DFT results

* monoclinic MgAg₂SiSSe₃(010) slab [#8], 16.2 Å thick film: DFT-HSE06 nearest-neighbor distance averaged over all atoms 2.344 Å, geometric slab thickness excluding atomic radii 16.16 Å, minimum nearest-neighbour distance 2.152 Å
* trigonal La₇YCo₃ [#143]: DFT-r2SCAN (remark: doubtful: this method may have relaxed the cell to another structure than the given one) D(E) averaged from about 0.4 eV below to about 0.4 eV above EF 1.020 states/eV per atom
* Ag4Zn4Al3GaTe12 [P1]: DFT-PBEsol atomic volume 29 A^3/atom
* monoclinic SrIn₂P₂ [#12]: DFT-r2SCAN atomic volume 26 A^3/atom; vs experimental value: SrIn2P2 (P63/mmc): volume 25.86 Å³/atom (90 K, diffraction)